Calculated properties

- BaxCa1−xMoO4 (x = 0.35) [I41/a, #88], random solid solution: r2SCAN meta-GGA ΔEf -2.7 eV/atom
- InP1−xAsx (x = 0.622) [F-43m, #216], random solid solution: r²SCAN+rVV10 ΔEf -0.4 eV/atom
- CuSnF6 [P-1]: r2SCAN meta-GGA ΔEf -2.4 eV/atom
- Cu2Hg0.5Mn0.5SiS4 [Pmn21, #31], random solid solution: r2SCAN meta-GGA ΔEf -0.6 eV/atom
- W0.5Mo0.5 [Im-3m], random alloy: r2SCAN meta-GGA ΔEf 0.0 eV/atom
- InFeO2Cl2 [Pmm2, #25]: r²SCAN+U+rVV10 ΔEf -1.5 eV/atom
- CuAsO3 [Pmma, #51]: r²SCAN+rVV10 ΔEf -1.0 eV/atom
- ZrTe5 [Cmcm]: r²SCAN+rVV10 ΔEf -0.6 eV/atom
- α-triphosphorus pentanitride [C2/c, #15]: r2SCAN meta-GGA ΔEf -0.4 eV/atom [measured: P3N5 (phase not stated): formation enthalpy = -71.4 kcal/mol (relative to white phosphorus)]
- (GaxY1−x)2Se3 (x = 0.75) [Cc, #9], random solid solution: r2SCAN meta-GGA (remark: The cell didn't keep the structure that is given, since its atoms moved up to 1.9 Å from their sites, so its values are those of a distorted form) ΔEf -1.0 eV/atom
- Te(O1−xSx)2 (x = 0.375) [P41212, #92], random solid solution: r2SCAN meta-GGA (remark: The cell didn't keep the structure that is given, since its atoms moved up to 1.7 Å from their sites and it was strained by 5%, so its values are those of a distorted form) ΔEf -0.5 eV/atom
- Ba3RuO7 [P4/mbm]: r2SCAN meta-GGA ΔEf -2.0 eV/atom
- Hf2Nb2C3 [C2/m]: r2SCAN meta-GGA ΔEf -0.9 eV/atom
- Cu3AsSe4 [I-42m, #121]: r2SCAN meta-GGA ΔEf -0.2 eV/atom [measured: formation enthalpy = -0.1895 eV/atom (powder, 298 K, EMF)]
- Y5Mo2O12 [C2]: r²SCAN+U ΔEf -3.4 eV/atom
- ScTeI [Pmmn, #59]: r²SCAN+rVV10 ΔEf -1.4 eV/atom
- MoxV1−xB (x = 0.733) [Cmcm, #63], random solid solution: r2SCAN meta-GGA ΔEf -0.6 eV/atom
- orthorhombic perovskite lanthanum gallate: r2SCAN meta-GGA ΔEf -3.0 eV/atom
- Zn0.867Cr0.133Te [F-43m], random alloy: r²SCAN+rVV10 ΔEf -0.5 eV/atom
- IrBa3 [Cmmm, #65]: r²SCAN+rVV10 ΔEf -0.1 eV/atom
- BiGd3O7 [P-1, #2]: r2SCAN meta-GGA ΔEf -2.9 eV/atom
- AgAsS [Pnma, #62]: r2SCAN meta-GGA ΔEf -0.1 eV/atom
- Cd0.625Zn0.375GeP2 [I-42d], random alloy: r2SCAN meta-GGA ΔEf -0.2 eV/atom
- MnSb2O4 [P42/mbc]: r²SCAN+U ΔEf -1.7 eV/atom